With PET-MAD-S 1.6 (machine-learned potential), we obtain for Ge₂SbAlTe₅ (space group P3m1, No. 156) (P3m1 site ordering, fraction of unlike pairs = 10%) (remark: doubtful: it includes the strain energy of another functional's geometry) a ΔEf of -0.16 eV/atom.
With GGA-PBEsol, we obtain for dicalcium ruthenate (space group Cmce, No. 64) (under biaxial strain of +2% in the (001) plane) (remark: doubtful) a V/N of 12.4 Å3/atom. When unstrained Ca2RuO4 (Pbca) is measured, the volume is 12.69 Å³/atom (diffraction).
Calculations on ordered In₀.₅Ga₀.₅Sb (space group F4̄3m, No. 216) with GGA-PBEsol (remark: doubtful: it includes the strain energy of another functional's geometry) yield a ΔE vs. P4̄m2 order of 5.559 meV per atom.
Calculations on niobium monophosphide (space group P6₃mc, No. 186) with r2SCAN meta-GGA yield a ⟨vF⟩ of 2.620 10⁵ m/s.
With revTPSS, we obtain for tetragonal thallium indium telluride (space group I4/mcm, No. 140) (remark: doubtful: it includes the strain energy of another functional's geometry) a ΔEf of -0.36 eV/atom.
With GGA-PBE, we obtain for TaAs (space group P-6m2) a V/N of 17.6 Å3/atom.
Calculations on AlScY₂O₆ (space group P6̄m2, No. 187) with SevenNet-l3i5 (machine-learned potential) yield an elastic stiffness c44 of 94.49 GPa, an isotropic Poisson ratio (VRH) of 0.311, a longitudinal sound velocity vl (polycrystalline) of 7.590 km s⁻¹, a polycrystalline shear wave velocity of 3.978 km s⁻¹ and a ΘD (elastic) of 563.4 K.
Calculations on Ga₃PAs₂ (space group Imm2, No. 44) with GGA-PBEsol yield a calculated minimum direct band gap of 0.846 eV.
Calculations on ThCr2Si2-type Ni₂BaAs₂ with r2SCAN meta-GGA yield a total density of states (TDOS) at EF of 0.721 states/eV per atom.
With GGA-PBEsol, we obtain for Be₃HgS₂Se₂ (space group Pmm2, No. 25) a V/N of 18.0 Å3/atom.
With r2SCAN meta-GGA, we obtain for thallium gallium ditelluride (space group R3̄m, No. 166) (remark: doubtful: it includes the strain energy of another functional's geometry) a ΔEf of -0.25 eV/atom.
Calculations on ordered W₀.₅Mo₀.₅ (space group R3, No. 146) (ε = +1% along [11̄00], all other strain components zero) with PET-OMat-S (machine-learned potential) yield a strain energy per atom of 1.990 meV per atom and a uniaxial stress σ (positive in tension) of 3.836 GPa.
Calculations on Zn2Ga3AlO8 (space group R-3m) (-1.5% biaxial strain in the (0001) plane) with GGA-PBEsol yield a CBM effective mass of 0.27 m₀.
Calculations on ordered Hf₀.₂₅Zr₀.₅Ti₀.₂₅N (space group Pmm2, No. 25) (ε = +2% along [100], all other strain components zero) with PET-OMat-S (machine-learned potential) yield a strain energy per atom of 6.168 meV per atom and a uniaxial stress σ (positive in tension) of 8.391 GPa.
With r2SCAN meta-GGA, we obtain for dimagnesium silicate (space group P3̄m1, No. 164) a lowest zone-centre optic mode frequency (negative when imaginary) of 153.8 1/cm.
With DFT-LDA, we obtain for Ga₂CoFe (space group P4/mmm, No. 123) a density of states within about 0.2 eV of the Fermi energy of 0.755 states/eV per atom, a ⟨vF⟩ of 2.647 10⁵ m/s, a spin polarisation of the electronic states near the Fermi level of -44.50 % and a highest spin moment of any atom of 0.415 μB.
With PET-OMat-S (machine-learned potential), we obtain for Ni₃Pd₃GeSi₂ (space group P6̄, No. 174) (remark: without LO-TO splitting) a highest-frequency Γ mode without LO–TO splitting of 376 1/cm.
Calculations on NiCoMo₂ (space group Pmmm, No. 47) with GGA-PBEsol yield a density of states within about 0.2 eV of the Fermi energy of 0.761 states/eV per atom.
Calculations on ordered AlAs₀.₅Sb₀.₅ (space group R3m, No. 160) (under biaxial strain of +2% in the (112̄0) plane) with GGA-PBEsol (remark: doubtful: the gap is so narrow that the bands may be crossed or inverted) yield a calculated minimum direct band gap of 0.069 eV.
Calculations on Ge3SO6 (space group Cmcm) with rev-vdW-DF2 yield a V/N of 14.8 Å3/atom.
With GGA-PBE, we obtain for Na2H2AsCl (space group Pm) (on the lattice of Na2H2PCl) (remark: doubtful) a density of states within about 0.2 eV of the Fermi energy of 0.070 states/eV per atom.
Calculations on a 2D form of SnTaS₃Se (biaxially strained in plane by +1%) with PW91 (remark: doubtful) yield a workfunction of 5.49 eV.
With GGA-PBEsol, we obtain for GeSi₂ (space group P3m1, No. 156) (-2% strain applied along the [0001] axis) (remark: without LO-TO splitting) a highest-frequency Γ mode without LO–TO splitting of 490 1/cm.
Calculations on TiSi₅N₈ (space group I4̄, No. 82) with PET-OMat-S+D3(BJ) (machine-learned potential) (remark: without LO-TO splitting) yield a highest-frequency Γ mode without LO–TO splitting of 925 1/cm.